| Compound | Space group | System | Functional | V/N [Å3/atom] | measured |
|---|---|---|---|---|---|
| CaCu5-type LaNi5 | P6/mmm | +1.5% biaxial strain in the (11-20) plane | PET-OMat-S (machine-learned potential) | 14.4 | unstrained LaNi5 (P6/mmm): volume 14.46 Å³/atom (diffraction) |
| RbKSe3 | Cmc21 | - | PBEsol | 30.7 | - |
| 6H-SiC | P63mc | -0.5% uniaxial strain along [11-20] | MEAM (force field) | 10.3 | unstrained SiC (6-layer polytype, P63mc): volume 10.36 Å³/atom (diffraction) |
| Ti2CS | P63/mmc | - | PET-OMAD-S (machine-learned potential) | 12.1 | volume 12.49 Å³/atom (diffraction) |